Calculated properties

BiCrO$_6$U (space group P$\bar{3}$1c) by r²SCAN+U → uranium 6d occupation number per atom 1.7, band center ε_6d − E$_{VBM}$ of occupied U states -4.14 eV, uranium 5f occupation number per atom 2.4, band center ε_5f − E$_{VBM}$ of occupied U states -2.44 eV, oxygen 2p occupation number per atom 4.7, band center ε_2p − E$_{VBM}$ of occupied O states -3.00 eV
AgCuHgS$_4$Sn (space group I$\bar{4}$) by HSE06 with spin–orbit coupling → maximum hole effective mass over all directions 0.93 m0, hole density-of-states effective mass 1.3 m0, valence-band effective DOS at 300 K 3.5e+19 cm⁻³
BaPt6B3 (space group P1) by DFT (r2SCAN) → Re(ε) at 633 nm 2.3, Im(ε) at 633 nm 19
InNi$_5$Sc$_{12}$ (space group Immm) by DFT (r2SCAN) → net spin moment 0.00 μB per atom
Al$_4$MnNi$_5$ (space group P4/mmm) by DFT (r2SCAN) → hyperbolic spectral bandwidth Δ(ħω) 0.00 eV, average interband ε₂ between 800 and 2500 nm 19
Ba$_3$MoN$_4$ (space group Pbca) by DFT (r2SCAN) → main component V$_{zz}$ of the EFG tensor at Mo -3.71 ×10²¹ V/m², EFG asymmetry parameter η at the Mo site 0.66, absolute value of the nuclear quadrupole coupling constant of molybdenum 1.97 MHz, highest nuclear quadrupole resonance frequency of molybdenum 0.552 MHz
C$_8$H$_{24}$Cl$_4$N$_2$Pd (space group P4$_2$/mnm) by r²SCAN+rVV10 → calculated smallest valence-to-conduction band separation at the same k-point 2.08 eV
Ge2ON2 (space group Cc) by DFT (r2SCAN) → cell volume per atom 13.1 Å3/atom; vs expt.: Ge2ON2 (Cmc21): volume 13.68 Å³/atom (diffraction)
Na4CeNp3Te8 (space group R-3m) by r²SCAN+rVV10 → ⟨V$_{Bader}$⟩(Na) 10.2 Å^3, ⟨V$_{Bader}$⟩(Ce) 22.5 Å^3, ⟨V$_{Bader}$⟩(Np) 23.9 Å^3, ⟨V$_{Bader}$⟩(Te) 48.9 Å^3
SrCu4F12 (space group Im-3) by DFT (r2SCAN) → average net Bader charge per Sr atom 1.72 e, average net Bader charge per Cu atom 1.64 e, average net Bader charge per F atom -0.69 e
C6H2N6O2 (space group P21/c) by r²SCAN+rVV10 → C$_{46}$ -0.9 GPa
neodymium copper tin selenide (Nd3CuSnSe7) (space group P63) by r²SCAN+rVV10 → first-neighbor distance r(Cu–Se) 2.36 Å, first-neighbor distance r(Sn–Se) 2.49 Å, first-neighbor distance r(Nd–Se) 2.91 Å